Computed values

[DFT-HSE06] tetragonal CuAlS2 (copper aluminium disulphide) in P-4m2: electronic part of the relative permittivity (ε_el) = 5.43, index of refraction = 2.33, birefringence Δn = 0.054, reflectance in the transparent region below the gap = 0.160, electronic dipole polarizability = 10.4 Å³ per formula unit; vs experiment: CuAlS2 (chalcopyrite, I-42d): refractive index = 2.4
[DFT-r2SCAN] monoclinic RbReO3S in P21/c (remark: has imaginary modes): electronic part of the relative permittivity (ε_el) = 2.88, index of refraction = 1.70, birefringence Δn = 0.105, reflectance in the transparent region below the gap = 0.067, electronic dipole polarizability = 12.1 Å³ per formula unit, highest polar longitudinal optical phonon frequency = 986 1/cm
[r²SCAN+U and HSE06] rhombohedral Zn2MnF6 in R3: electronic part of the relative permittivity (ε_el) = 2.20, ε_ion = 4.09, index of refraction = 1.48, birefringence Δn = 0.011, reflectance in the transparent region below the gap = 0.038, electronic dipole polarizability = 7.94 Å³ per formula unit
[DFT-HSE06] YF3 in Pm-3m: electronic part of the relative permittivity (ε_el) = 1.83, index of refraction = 1.35, birefringence Δn = 0.000, reflectance in the transparent region below the gap = 0.023, electronic dipole polarizability = 4.28 Å³ per formula unit; vs experiment: YF3 (Pnma): electronic permittivity = 2.453 (along c, 295 K, polarized infrared reflectance), refractive index = 1.46 (at 2500 nm)